| compound | space group | case | functional | remark | calculated minimum direct band gap [eV] | measured |
|---|---|---|---|---|---|---|
| lanthanum yttrium oxide | #156 | (0001)-plane biaxial strain: +2.4% | HSE06@PBE | - | 6.053 | - |
| ZrSiC2 | P3m1 | +2% biaxial strain in the (0001) plane, other dimensions held | HSE | - | 1.497 | - |
| YSc2In2N5 (yttrium scandium indium nitride) | #166 | +1.6% biaxial strain parallel to (0001), zero out-of-plane strain | GGA-PBEsol | - | 1.215 | - |
| MgZnTe2 (magnesium zinc telluride) | #156 | constrained to the MgMnTe2 lattice | GGA-PBEsol | - | 1.208 | - |
| wurtzite boron phosphide | - | - | GW (G₀W₀@PBE) | - | 3.613 | BP (F-43m): smallest direct gap = 4.25 eV (film, photo- and electroreflectance) |
| aluminium tantalate | #36 | uniaxial strain ∥ [001]: +1.5% | PBEsol0 | - | 5.736 | - |
| Pb2TiSnO6 (lead titanium tin oxide) | #87 | - | HSE | - | 3.462 | - |
| cubic barium titanium oxide | - | - | AM05+SOC | - | 1.762 | band gap = 3.41 eV (thermal gap from high-temperature equilibrium conductivity (above 600 C), conductivity minimum vs PO2) |
| CdHgZn2S4 (cadmium mercury zinc sulfide) | #156 | (0001)-plane biaxial strain: +3% | PBEsol+D3(BJ) | - | 0.889 | - |
| Bi1 S1 Sb1 Te2 | #8 | (100)-plane biaxial strain: +1.6% | PBE+D3(BJ) | - | 0.200 | - |
| HfPtSe4 | P-3m1 | - | DFT-LDA | doubtful: the gap is so narrow that the bands may be crossed or inverted | 0.923 | - |
| HfSn3O8 (hafnium tin oxide) | #115 | constrained to the HfZr3O8 lattice | GGA-PBEsol | - | 1.554 | - |